First-principles data

Cu2O (Pn-3m), (111) surface plane, 9.8 Å film by GGA-PBEsol → ionization potential 4.9 eV [lab value: ionisation energy 5.78 eV ((111) face, 90 K, 6 eV laser photoemission)]
Pt2CdGa3 (Pn-3m) by PET-OMAD-S (machine-learned potential) → transverse elastic wave velocity in the polycrystal 1.236 km s⁻¹, Debye temperature from elastic constants 158.4 K
MgO6V2 (C2/m) by r²SCAN → formation energy from the elements -2.7 eV/atom [lab value: formation enthalpy -2208.3 kJ/mol (298 K)]
C2SiTa (R3m) by MACE-MPA-0 (machine-learned potential) → elastic stiffness coefficient c44 42.09 GPa, Poisson's ratio from the Hill-averaged bulk and shear moduli 0.352, polycrystalline longitudinal sound velocity 5.523 km s⁻¹, transverse elastic wave velocity in the polycrystal 2.641 km s⁻¹, Debye temperature from elastic constants 382.5 K
AgCu2Ni (P-3m1), (10-10) surface plane, 4.6 Å film by GGA-PBE → average nearest-neighbor distance 2.471 Å, slab thickness between the outermost nuclei 2.765 Å, shortest interatomic contact 2.364 Å
S-Al2CuMg, (001) surface plane, 3.6 Å film by MACE-MPA-0 (machine-learned potential) → E_surf 1.3 J/m^2
AgCuAl2O4 (P-6m2), neutral Ag vacancy, 32-atom cell, from the pure elements by GGA-PBE → energy of formation 0.7 eV
O10SbTa3 (Pmm2), substitutional F on the O site (F_O) (site 10 of 10), 10% F by GGA-PBEsol → cell length a 3.878 Å, lattice parameter b 3.905 Å, c lattice constant 13.39 Å, mean dopant-site bond length (CN = 2) 1.961 Å, change in average atomic volume 4.799 %
beta-LiPb (Pm-3m), neutral vacant Pb site (Va_Pb), 32-atom cell by r²SCAN → mean outward displacement of first-shell atoms from the defect site -0.155 Å, displacement d_max of the most displaced host atom 0.155 Å
MgBi2TiO6 (R-3), (11-20) surface, 8.5 Å film by GGA-PBEsol → E_surf 1.0 J/m^2
tetragonal Pt2Si, (100) surface plane, 11.9 Å film by GGA-PBE → computed energy band gap 0.0 eV
H3NaO5S (Cc), substitutional N on the O site (N_O) (site 5 of 5), 10% N by GGA-PBEsol → total spin magnetic moment of the cell 1 μB